DFT results

CuPt-ordered In0.5Ga0.5Sb, (11-20) slab, 6.7 Å thick film / DFT-PBEsol / average nearest-neighbor distance ⟨dNN⟩: 2.692 Å / height difference between the highest and lowest nuclei in the film: 5.161 Å / closest atom–atom distance: 2.635 Å
ordered RuGe0.5Si0.5 [#4], (100) slab, 9.6 Å thick film / DFT-PBE / average nearest-neighbor distance ⟨dNN⟩: 2.453 Å / height difference between the highest and lowest nuclei in the film: 8.157 Å / closest atom–atom distance: 2.400 Å
Na5LiCl4Br2 [C2] / DFT (LDA) / average electron effective mass: 0.35 mₑ
ordered Ge0.8Si0.2 [#12], (001) slab, 8.5 Å layer with hydrogen surface passivation / rev-vdW-DF2 / theoretical minimum direct energy gap: 1.474 eV; vs experimental value: Ge0.8Si0.2 (hexagonal (lonsdaleite, 2H) random alloy, P63/mmc): band gap = 0.57 eV (nanostructure, 4 K, photoluminescence)
Sb2Se2Te, neutral Sb vacancy (V_Sb) in a sheet, supercell size: 35 atoms / DFT-PBEsol (remark: doubtful) / work function: 5.53 eV
ordered Mo0.5W0.5Te2 [#12], ultrathin sheet, layer count 2 / rev-vdW-DF2 / electron affinity (EA): 3.97 eV
magnesium monoxide (MgO), (001) slab, 10.4 Å thick film / DFT-PBE / electron affinity (EA): 1.43 eV; vs experimental value: MgO (rocksalt, Fm-3m): electron affinity = 0.85 eV (300 K)
silicon(IV) oxide (SiO2) [#33] / DFT-PBEsol / cell volume per atom: 15.0 Å3/atom; vs experimental value: SiO2 (P3121): volume = 12.62 Å³/atom (diffraction)
CuAu-I Al0.5Ga0.5As, neutral Al antisite on the Ga site (Al_Ga), 64-atom supercell, elemental reference states / r2SCAN+rVV10 (remark: doubtful: it includes the strain energy of another functional's geometry) / formation enthalpy: -0.36 eV
monazite-type strontium chromate(VI), (001) slab, 3.4 Å thick film / DFT-PBE (remark: doubtful) / ionisation energy: 7.05 eV
orthorhombic CsPbBr3 [Pnma] / DFT-PBE / theoretical Eg: 2.86 eV
Au2PbP2 [#63], substitutional Si impurity at the Pb site (Si_Pb), substituted fraction x = 1/6 / DFT-PBEsol / density of states N(E) averaged over approximately EF ± 0.4 eV: 0.304 states/eV per atom
Ga3AlO6 [Cm], neutral O interstitial, 30-atom cell / HSE06@PBE / theoretical maximum bandgap in the neighbourhood of the Fermi energy: 4.258 eV / theoretical E_gap (HOMO-LUMO): 4.258 eV; vs experimental value: Al0.5Ga1.5O3 (alloy, monoclinic beta, C2/m): band gap = 5.15 eV (film, XPS energy loss onset)
Cu [Fm-3m], (111) surface, 4.2 Å film / PBE+D3 / theoretical Eg: 0.00 eV; vs experimental value: bulk Cu (Fm-3m): band gap = 0 eV (a metal, no gap)
B1 zirconium(IV) carbide, (001) slab, 14.0 Å thick film / DFT (LDA) / work function: 4.29 eV; vs experimental value: ZrC (Fm-3m): work function = 3.8 eV
NbSi2 [P3212] / DFT (r2SCAN) / density of states N(E) averaged over approximately EF ± 0.4 eV: 0.300 states/eV per atom